Calculated properties

[r2SCAN] Ca2CdPSb in Cmc21, orthorhombic, uniaxially strained by +1% along [100]: unit-cell parameter a = 4.413 Å, lattice parameter b = 16.26 Å, c-axis length = 7.576 Å, mass per unit volume = 4.219 g/cm³, nearest-neighbor distance averaged over all atoms = 2.796 Å, minimum distance from Ca to its nearest neighbors = 2.854 Å
[AM05] CuHgAlSe3 in Cm: formation energy per atom = -0.44 eV/atom
[PBEsol+DMFT] Rh6IrPt in P4/mmm, tetragonal: maximum PM-phase persistent d-shell moment = 0.148 μB, largest equal-time local magnetic moment of any d shell = 1.319 μB, quasiparticle mass enhancement factor m*/mb = 1.179
[MS2] TaCo3Al2 in P4/mmm, tetragonal: density of states within about 0.2 eV of the Fermi energy = 0.450 states/eV per atom
[MGGAC] Mg2RuFeO6 in R3, R3 order with 23% unlike pairs (remark: doubtful): max. atomic spin moment ms = 4.203 μB
[LDA] Ba2SrWO6 in C2/m, monoclinic: cell volume per atom = 15.2 Å3/atom
[r2SCAN] InGa2Al3N6 in P3m1, trigonal: elastic constant C33 = 389.2 GPa, elastic constant C44 = 88.14 GPa, Voigt-Reuss-Hill Poisson ratio ν_VRH = 0.267, Vickers hardness HV from an empirical formula = 15.98 GPa, longitudinal sound speed in the polycrystalline material = 8.140 km s⁻¹, polycrystalline transverse sound velocity = 4.592 km s⁻¹
[HSE06] Ir6Cu3AlIn2 in C2/m, on the lattice of Ag6Cu3AlIn2: density of states within about 0.4 eV of the Fermi energy = 0.793 states/eV per atom
[DD-r2SCANH] HfTiNi2Si2 in R3m, rhombohedral: calculated direct band gap = 1.413 eV
[optB86b-vdW] SrScSb in I4/mmm, tetragonal: density of states within about 0.2 eV of the Fermi energy = 1.272 states/eV per atom
[MACE-MPA-0 (machine-learned potential)] Hf2ZrTi3Ge2Si in Amm2, orthorhombic: frequency of the lowest Γ-point optical mode (negative values denote imaginary frequencies) = 94.92 1/cm
[HSE06] V2PdPtGe2 in Pmc21 (remark: not the ground state): max. atomic spin moment ms = 2.058 μB
[PBEsol] Ti2CoAl in I4/mmm, tetragonal: unit-cell parameter a = 4.074 Å, c-axis length = 13.50 Å, mass per unit volume = 5.385 g/cm³, nearest-neighbor distance averaged over all atoms = 2.570 Å
[PET-OMat-S (machine-learned potential)] W2CrMn3 in R-3m, rhombohedral: cell volume per atom = 12.6 Å3/atom
[rVV10] nitrogen dioxide in P-1, triclinic, at 4.5 GPa: cell volume per atom = 10.7 Å3/atom; vs measured: NO2 (P21/c) at ambient pressure: volume = 13.54 Å³/atom (228 K, diffraction)
[r2SCAN] Ni2Co4Al3 in P-3m1, trigonal, using the Ti2Co4Al3 cell parameters: nearest-neighbor distance averaged over all atoms = 2.458 Å, mean distance between the nickel site and the 14 closest atoms = 2.718 Å
[PBEsol] Ir2Co3Ag in P3m1, trigonal: density of states within about 0.2 eV of the Fermi energy = 1.142 states/eV per atom, DOS spin polarization near EF = -9.82 %, max. atomic spin moment ms = 1.760 μB
[LDA] hexagonal tungsten trioxide in P6/mmm, hexagonal, (11-20)-plane biaxial strain: +2%, cell clamped out of plane: elastic strain energy = 19.93 meV per atom, average of the two in-plane principal stresses (tension taken as positive) = 10.42 GPa
[PET-MAD-S 1.6 (machine-learned potential)] CdSnZn2Te4 in I-4, tetragonal, (001) biaxial strain, ε = -0.75%: elastic strain energy = 0.322 meV per atom, average of the two in-plane principal stresses (tension taken as positive) = -0.199 GPa
[r2SCAN+D3(BJ)] Hf2WS4Se2 in Cm, monoclinic (remark: doubtful: it includes the strain energy of another functional's geometry): formation energy per atom = -1.29 eV/atom
[MS1] lutetium sulfide in R-3m, rhombohedral, (0001) biaxial strain, ε = +1%: calculated direct band gap = 3.040 eV
[r2SCAN0] CuAu-ordered CuInS2 in P-4m2: calculated direct band gap = 2.118 eV, median optical transition energy E_med = 7.088 eV; vs measured: CuInS2 (I-42d): band gap = 1.5 eV (optical absorption and thermoreflectance)
[PET-MAD-S 1.6 (machine-learned potential)] Cd3ZnS2Te2 in R3m, rhombohedral, (0001) biaxial strain, ε = -0.5%: cell volume per atom = 28.2 Å3/atom
[SG4] Zr2NiGa in P4/mmm, tetragonal: density of states within about 0.2 eV of the Fermi energy = 0.879 states/eV per atom, ⟨vF⟩ = 2.942 10⁵ m/s